Computed values

Compound & Symmetry & Method & Result & observed \\
\hline
tetragonal CrBiGeO$_{6}$ & P4$_{2}$nm, No. 102 & r2SCAN+U shifted to the HSE06 gap & static index of refraction (electronic only) 2.26; high-frequency dielectric constant 5.09; n(589 nm) 2.39; Δn (long-wavelength limit) 0.147; Δn at 589 nm 0.137; threshold energy for direct absorption of 1 per micrometer 2.73 eV & - \\
tetragonal VPbO$_{3}$ & P4mm, No. 99 & r2SCAN+U shifted to the HSE06 gap & static index of refraction (electronic only) 2.24; high-frequency dielectric constant 5.02; n(589 nm) 2.32; Δn (long-wavelength limit) 0.141; Δn at 589 nm 0.151; Abbe value 22 & - \\
tetragonal ZrCs$_{2}$I$_{5}$Br & I4mm, No. 107 & r2SCAN+rVV10 shifted to the HSE06 gap & static index of refraction (electronic only) 2.09; high-frequency dielectric constant 4.39; n(589 nm) 2.26; Δn (long-wavelength limit) 0.037; Δn at 589 nm 0.058; threshold energy for direct absorption of 1 per micrometer 2.72 eV & - \\
monoclinic Ti$_{5}$Mn$_{3}$Sr$_{7}$BaO$_{24}$ & Cm, No. 8 & r2SCAN+U shifted to the HSE06 gap & static index of refraction (electronic only) 2.35; high-frequency dielectric constant 5.50; n(589 nm) 2.52; Δn (long-wavelength limit) 0.035; Δn at 589 nm 0.099; threshold energy for direct absorption of 1 per micrometer 2.39 eV & - \\
triclinic C$_{26}$H$_{24}$Cd$_{2}$N$_{6}$O$_{14}$ & P$\bar{1}$, No. 2 & r2SCAN+rVV10 shifted to the HSE06 gap & static index of refraction (electronic only) 1.72; high-frequency dielectric constant 2.95; n(589 nm) 1.76; Δn (long-wavelength limit) 0.343; Δn at 589 nm 0.390; Abbe value 19 & - \\
Na3CmCl6 & R3 & r2SCAN+rVV10 shifted to the HSE06 gap & static index of refraction (electronic only) 1.63; high-frequency dielectric constant 2.67; n(589 nm) 1.65; Δn (long-wavelength limit) 0.004; Δn at 589 nm 0.004; Abbe value 50 & - \\
Pr4NS3Cl3 & P63mc & r2SCAN shifted to the HSE06 gap & static index of refraction (electronic only) 2.30; high-frequency dielectric constant 5.27; n(589 nm) 2.40; Δn (long-wavelength limit) 0.047; Δn at 589 nm 0.059; Abbe value 18 & - \\
rhombohedral bismuth(III) telluride & R3m, No. 160 & r2SCAN shifted to the HSE06 gap + spin-orbit coupling & static index of refraction (electronic only) 5.47; high-frequency dielectric constant 30.0; n(589 nm) 4.49; Δn (long-wavelength limit) 0.432; Δn at 589 nm 1.065; threshold energy for direct absorption of 1 per micrometer 0.39 eV & Bi2Te3 (R-3m): refractive index 9.2 (single crystal, at 11000 nm, 118 K, infrared), electronic permittivity 50 (single crystal, along c, infrared optics) \\
cubic U$_{3}$CdRb$_{4}$O$_{12}$ & Im$\bar{3}$m, No. 229 & r2SCAN shifted to the HSE06 gap + spin-orbit coupling & static index of refraction (electronic only) 2.01; high-frequency dielectric constant 4.03; n(589 nm) 2.07; Abbe value 23; threshold energy for direct absorption of 1 per micrometer 3.57 eV; calculated onset energy in excess of the band gap E$_{g}$ 0.13 eV & - \\
rhombohedral AgSn$_{2}$P$_{3}$O$_{12}$ & R$\bar{3}$, No. 148 & r2SCAN shifted to the HSE06 gap & static index of refraction (electronic only) 1.66; high-frequency dielectric constant 2.74; n(589 nm) 1.67; Δn (long-wavelength limit) 0.017; Δn at 589 nm 0.017; Abbe value 65 & - \\
cubic AlCo$_{4}$CuSe$_{8}$ & F$\bar{4}$3m, No. 216 & r2SCAN shifted to the HSE06 gap & static index of refraction (electronic only) 3.53; high-frequency dielectric constant 12.5; n(589 nm) 4.81; threshold energy for direct absorption of 1 per micrometer 1.87 eV; calculated onset energy in excess of the band gap E$_{g}$ 0.77 eV; threshold energy for direct absorption of 10 per micrometer 1.94 eV & - \\
monoclinic Ca$_{3}$SbP & C2/m, No. 12 & r2SCAN+rVV10 shifted to the HSE06 gap & static index of refraction (electronic only) 2.74; high-frequency dielectric constant 7.51; n(589 nm) 3.38; Δn (long-wavelength limit) 0.064; Δn at 589 nm 0.205; threshold energy for direct absorption of 1 per micrometer 1.91 eV & - \\
monoclinic K$_{3}$Cm(AsO$_{4}$)$_{2}$ & P2$_{1}$/m, No. 11 & r2SCAN shifted to the HSE06 gap & static index of refraction (electronic only) 1.70; high-frequency dielectric constant 2.90; n(589 nm) 1.72; Δn (long-wavelength limit) 0.012; Δn at 589 nm 0.012; Abbe value 55 & - \\
monoclinic SrRbAsS$_{4}$ & P2$_{1}$/m, No. 11 & r2SCAN+rVV10 shifted to the HSE06 gap & static index of refraction (electronic only) 2.07; high-frequency dielectric constant 4.28; n(589 nm) 2.15; Δn (long-wavelength limit) 0.055; Δn at 589 nm 0.068; Abbe value 18 & - \\
rhombohedral cerium scandium borate & R32, No. 155 & r2SCAN+U shifted to the HSE06 gap & static index of refraction (electronic only) 1.74; high-frequency dielectric constant 3.04; n(589 nm) 1.76; Δn (long-wavelength limit) 0.054; Δn at 589 nm 0.056; Abbe value 69 & - \\
trigonal CrCoO$_{4}$H$_{2}$ & P$\bar{3}$m1, No. 164 & r2SCAN+U shifted to the HSE06 gap & static index of refraction (electronic only) 2.10; high-frequency dielectric constant 4.41; n(589 nm) 2.16; Δn (long-wavelength limit) 0.034; Δn at 589 nm 0.038; Abbe value 24 & - \\
SrLaGaO4 & Cmcm & r2SCAN shifted to the HSE06 gap & static index of refraction (electronic only) 1.98; high-frequency dielectric constant 3.92; n(589 nm) 2.01; Δn (long-wavelength limit) 0.048; Δn at 589 nm 0.050; Abbe value 41 & SrLaGaO4 (tetragonal, I4/mmm): electronic permittivity 4.02 (along c, infrared reflectance); SrLaGaO4 (alloy, I4/mmm): refractive index 2.0189 (in the basal plane, ellipsometry at 488 nm) \\
BaHo2O4 & Pnma & r2SCAN shifted to the HSE06 gap & static index of refraction (electronic only) 1.95; high-frequency dielectric constant 3.80; n(589 nm) 1.98; Δn (long-wavelength limit) 0.024; Δn at 589 nm 0.026; Abbe value 43 & - \\
monoclinic InNa$_{2}$K$_{3}$O$_{4}$ & P2$_{1}$/c, No. 14 & r2SCAN shifted to the HSE06 gap & static index of refraction (electronic only) 1.69; high-frequency dielectric constant 2.86; n(589 nm) 1.74; Δn (long-wavelength limit) 0.011; Δn at 589 nm 0.012; Abbe value 20 & - \\
tetragonal NbTiCrO$_{6}$ & P4$_{2}$nm, No. 102 & r2SCAN+U shifted to the HSE06 gap & static index of refraction (electronic only) 2.36; high-frequency dielectric constant 5.55; n(589 nm) 2.46; Δn (long-wavelength limit) 0.148; Δn at 589 nm 0.160; Abbe value 18 & - \\
PbRuF7 & P-1 & r2SCAN+rVV10 shifted to the HSE06 gap & static index of refraction (electronic only) 1.89; high-frequency dielectric constant 3.58; n(589 nm) 1.96; Δn (long-wavelength limit) 0.025; Δn at 589 nm 0.031; Abbe value 15 & - \\
triclinic C$_{7}$H$_{3}$Cl$_{2}$NO & P$\bar{1}$, No. 2 & r2SCAN+rVV10 shifted to the HSE06 gap & static index of refraction (electronic only) 1.86; high-frequency dielectric constant 3.47; n(589 nm) 1.93; Δn (long-wavelength limit) 0.544; Δn at 589 nm 0.631; Abbe value 17 & - \\
monoclinic WTeBr$_{9}$ & P2$_{1}$/m, No. 11 & r2SCAN+U+rVV10 shifted to the HSE06 gap & static index of refraction (electronic only) 2.47; high-frequency dielectric constant 6.12; n(589 nm) 2.60; Δn (long-wavelength limit) 0.115; Δn at 589 nm 0.270; threshold energy for direct absorption of 1 per micrometer 1.20 eV & - \\
monoclinic HgSrF$_{5}$ & C2/c, No. 15 & r2SCAN shifted to the HSE06 gap & static index of refraction (electronic only) 1.88; high-frequency dielectric constant 3.54; n(589 nm) 1.33; Δn (long-wavelength limit) 0.074; Δn at 589 nm 1.150; threshold energy for direct absorption of 1 per micrometer 1.54 eV & - \\